r²SCANh gives a vanadium-on-titanium substitution (site 1 of 4) in rhombohedral Ti4Pt4Ge3Si (R3m, No. 160) (site fraction 1/12) (remark: doubtful) a computed maximum gap around the Fermi energy of 0.866 eV.
r²SCAN+D3(BJ)-ATM gives the neutral hydrogen interstitial in orthorhombic Cs2Au2SnS4 (Fddd, No. 70) (calculated in a cell of 36 atoms) a computed maximum gap around the Fermi energy of 0.915 eV and a computed electronic gap between occupied and empty levels of 0.522 eV.
DFT-LDA predicts that beta-Ga2Se3 has a computed maximum gap around the Fermi energy of 1.006 eV and a computed electronic gap between occupied and empty levels of 1.006 eV. In experiments on Ga2Se3 (Cc), the band gap is 1.98 eV (β, 300 K, electrical).
hybrid DFT (HSE06) predicts that orthorhombic Si5Ge3Sn2 (Imm2, No. 44) has a computed maximum gap around the Fermi energy of 0.560 eV and a computed electronic gap between occupied and empty levels of 0.560 eV.
M11 predicts that the neutral oxygen interstitial in orthorhombic SiSn (Pmm2, No. 25) (calculated in a cell of 24 atoms) has a computed maximum gap around the Fermi energy of 5.340 eV and a computed electronic gap between occupied and empty levels of 5.340 eV.
hybrid DFT (HSE06) gives the neutral hydrogen interstitial in hexagonal Zn3S2Se (P63mc, No. 186) (calculated in a cell of 48 atoms) a computed maximum gap around the Fermi energy of 2.564 eV and a computed electronic gap between occupied and empty levels of 0.000 eV.
M05 gives orthorhombic Ag3PS4 (Pmn21, No. 31) a computed maximum gap around the Fermi energy of 3.176 eV and a computed electronic gap between occupied and empty levels of 3.176 eV. Experimentally, Ag3PS4 (Pmn21) has a band gap of 2.43 eV (powder, diffuse reflectance).
MS-PBEl predicts that As substituting for Te in stannite Cu2ZnSiTe4 (I-42m) (1 in 16) has a computed maximum gap around the Fermi energy of 0.365 eV and a computed electronic gap between occupied and empty levels of 0.000 eV. When undoped Cu2ZnSiTe4 (tetragonal, I-42m) is measured, the band gap is 1.47 eV.